## AcPdSb (F-43m)
r²SCAN+rVV10 results
bulk modulus: 78 GPa

## FeO (I41/acd)
r²SCAN+U results
largest altermagnetic band splitting: 1.23 eV
mean altermagnetic band splitting: 0.386 eV
E(lowest non-altermagnetic order) − E(lowest altermagnetic order): 13.8 meV per magnetic atom

## Nd₂CuZn (Fm-3m, #225)
r²SCAN results
remark: 4f levels left out
theoretical band-gap energy: 0.0 eV

## AsIO6 (R-3)
an optimally tuned hybrid (PBE-based, with a spin-orbit correction) results
theoretical difference between the minimum direct gap and the fundamental gap with the optimally tuned hybrid functional: 0.06 eV

## Ni₃O₄ (Fd-3m, #227)
r²SCAN results
volumetric mass density: 5.98 g cm⁻³
crystal binding energy relative to isolated atoms: 4.74 eV atom⁻¹
Fermi-level density of states: 0.45 per eV per atom

## Cu₂SnS₄ (R-3m, #166)
GGA-PBE results
volumetric mass density: 4.45 g cm⁻³
energy relative to the most stable decomposition products: 27 meV atom⁻¹
crystal binding energy relative to isolated atoms: 3.50 eV atom⁻¹
Fermi-level density of states: 0.28 per eV per atom

## Na₃Sb (Cmcm, #63)
GGA-PBE results
atomic volume: 30 Å^3/atom
measured: Na3Sb (P63/mmc): volume = 29.48 Å³/atom (diffraction)

## FeHPO₃ (Cmc2₁, #36)
r²SCAN+U results
ΔE_f: -1.8 eV atom⁻¹